When monoclinic Y3GeSe2 (C2/m) is calculated with r2SCAN meta-GGA, the density of states within about 0.4 eV of the Fermi level is 0.295 states/eV per atom and the highest zone-centre vibration of the computed cell is 215.9 cm⁻¹.
We ran HSE06+D3(BJ) on monoclinic Hf2TaNbS4Se4 (C2/m) and found that its density of states within about 0.4 eV of the Fermi level is 0.311 states/eV per atom.
We ran r2SCAN meta-GGA on orthorhombic LaAgAu3 (Imm2) and found that its density of states within about 0.4 eV of the Fermi level is 0.371 states/eV per atom and its highest zone-centre vibration of the computed cell is 179.0 cm⁻¹.
We ran DFT-LDA on FeTaTe3 (P21/m) and found that its density of states within about 0.4 eV of the Fermi level is 0.622 states/eV per atom, its spin polarisation near the Fermi level is -11.55 % and its largest spin moment on one atom is 2.112 μB.
We ran r2SCAN meta-GGA on orthorhombic PtPdAgIn (Cmm2) and found that its density of states within about 0.4 eV of the Fermi level is 0.287 states/eV per atom and its highest zone-centre vibration of the computed cell is 186.1 cm⁻¹.
When monoclinic LaSn (P2_1/m) is calculated with r2SCAN meta-GGA, the density of states within about 0.4 eV of the Fermi level is 0.726 states/eV per atom.
When orthorhombic ordered Sc2In0.5Al0.5 (Amm2) is calculated with r2SCAN meta-GGA, the density of states within about 0.4 eV of the Fermi level is 1.070 states/eV per atom.
When tetragonal cupric oxide (P4_2/mmc) is calculated with MS1, the density of states within about 0.4 eV of the Fermi level is 0.564 states/eV per atom.
When monoclinic Zn2HgGe3As6 (C2) is calculated with DFT-LDA, the density of states within about 0.4 eV of the Fermi level is 0.161 states/eV per atom.
When Mg4ZnCd3Hg4 (P-43m) (on the lattice of Mg4ZnCd3In4) is calculated with HSEsol, the density of states within about 0.4 eV of the Fermi level is 0.335 states/eV per atom.
When V10InGa (C2/m) (-2% biaxial strain in the (100) plane) is calculated with HSE06 hybrid DFT, the density of states within about 0.4 eV of the Fermi level is 0.537 states/eV per atom, the energy relative to the unstrained cell is 12.20 meV/atom and the mean in-plane stress, positive in tension is -7.271 GPa.
We ran r2SCAN+SOC on monoclinic Sr5CaAg4Hg2 (C2/m) and found that its density of states within about 0.4 eV of the Fermi level is 0.677 states/eV per atom.
We ran vdW-DF3-opt1 on RuPd2PtGe2 (P-4m2) and found that its density of states within about 0.4 eV of the Fermi level is 0.761 states/eV per atom.
When Ni3Al (Pm-3m) is measured, the ordered moment is 0.075 μB (cubic Cu3Au type (L1_2), for Ni, magnetisation). We ran optB88-vdW on gamma′-trinickel aluminide and found that its density of states within about 0.4 eV of the Fermi level is 0.939 states/eV per atom, its spin polarisation near the Fermi level is -22.44 % and its largest spin moment on one atom is 0.236 μB.
When HfTa2C2 (Immm) is calculated with HISS+SOC, the density of states within about 0.4 eV of the Fermi level is 0.230 states/eV per atom.
When monoclinic LaAl (P2_1/m) is calculated with DFT (PBEsol), the density of states within about 0.4 eV of the Fermi level is 1.241 states/eV per atom and the highest zone-centre vibration of the computed cell is 333.0 cm⁻¹.
When tetragonal LaYNb4Ru6 (I4/mmm) is calculated with LDA (VWN), the density of states within about 0.4 eV of the Fermi level is 0.743 states/eV per atom.
We ran r2SCAN-L on orthorhombic FrPtH2 (Cmcm) and found that its density of states within about 0.4 eV of the Fermi level is 0.118 states/eV per atom.
We ran DFT-LDA on monoclinic NiSiP2 (C2) and found that its density of states within about 0.4 eV of the Fermi level is 0.403 states/eV per atom.
When orthorhombic TiTaMo3 (Fmm2) is calculated with HISS, the density of states within about 0.4 eV of the Fermi level is 0.685 states/eV per atom.
We ran vdW-DF-cx on TiNi2 (Fd-3m) and found that its density of states within about 0.4 eV of the Fermi level is 1.386 states/eV per atom.
We ran vdW-DF-cx on monoclinic SnPbGe4 (Cm) and found that its density of states within about 0.4 eV of the Fermi level is 0.191 states/eV per atom.
We ran DFT-LDA on ScIrCoAl (I-4m2) and found that its density of states within about 0.4 eV of the Fermi level is 0.319 states/eV per atom.
When tetragonal Zr6Ti4CuAg (I4/mmm) is calculated with DFT (PBEsol), the density of states within about 0.4 eV of the Fermi level is 1.132 states/eV per atom, the shear modulus (Hill average) is 38.99 GPa, the Young's modulus (Hill average) is 104.5 GPa, the highest zone-centre vibration of the computed cell is 229.8 cm⁻¹, the energy of mixing from Zr3Ti2Ag and Zr3Ti2Cu in the P4/mmm structure is 13.10 meV/atom and the Poisson's ratio (Hill average) is 0.341.
We ran rVV10 on CsKAgF5 (Pmmm) and found that its density of states within about 0.4 eV of the Fermi level is 0.431 states/eV per atom.
When orthorhombic Ir3WO8 (Immm) is calculated with optB86b-vdW, the density of states within about 0.4 eV of the Fermi level is 0.445 states/eV per atom and the largest spin moment on one atom is 0.000 μB.
We ran DFT-LDA on monoclinic HfNbSi2O7 (C2) and found that its density of states within about 0.4 eV of the Fermi level is 0.342 states/eV per atom.
We ran r2SCAN meta-GGA on monoclinic Zr2TiO (C2/c) and found that its density of states within about 0.4 eV of the Fermi level is 0.634 states/eV per atom, its highest zone-centre vibration of the computed cell is 477.8 cm⁻¹ and its energy of mixing from Zr3O and Ti3O in the R-3c structure is 45.94 meV/atom.
When 1T-palladium disulfide is calculated with SCAN+rVV10, the density of states within about 0.4 eV of the Fermi level is 0.274 states/eV per atom.
We ran DFT-LDA on orthorhombic PtAl (Pnma) and found that its density of states within about 0.4 eV of the Fermi level is 0.308 states/eV per atom.
When cubic Ag3SbO4 (P-43n) is calculated with BEEF-vdW, the density of states within about 0.4 eV of the Fermi level is 0.411 states/eV per atom.
When monoclinic Ta5NbC3 (Cm) is calculated with DFT (PBEsol), the density of states within about 0.4 eV of the Fermi level is 0.401 states/eV per atom, the shear modulus (Hill average) is 148.1 GPa, the Young's modulus (Hill average) is 377.8 GPa, the highest zone-centre vibration of the computed cell is 697.1 cm⁻¹, the energy of mixing from Nb2C and Ta2C in the P-31m structure is -1.440 meV/atom and the Poisson's ratio (Hill average) is 0.276.